Within SevenNet-0 (machine-learned potential), Al4HfZrC5 in R3m, No. 160 ((0001) biaxial strain, ε∥ = +3%, ε⊥ = 0) is found to have a strain energy of 28.65 meV/atom and a mean in-plane stress σ∥ (positive = tensile) of 11.71 GPa. LaYAl2O6 in R32, No. 155 (uniaxially strained by +2.4% along [0001]) was studied in PBEsol, where its mean atomic volume equals 11 Å³ per atom. Ga2AlN3 in Cm (+4.5% biaxial strain in the (100) plane) was studied in MACE-MPA-0 (machine-learned potential), where its mean atomic volume equals 12 Å³ per atom. cinnabar (HgS) in P3221 (-1% biaxial strain in the (0001) plane) was studied in LDA, where its mean atomic volume equals 22 Å³ per atom. Experiment gives unstrained HgS (P3221) a volume of 23.55 Å³/atom (diffraction).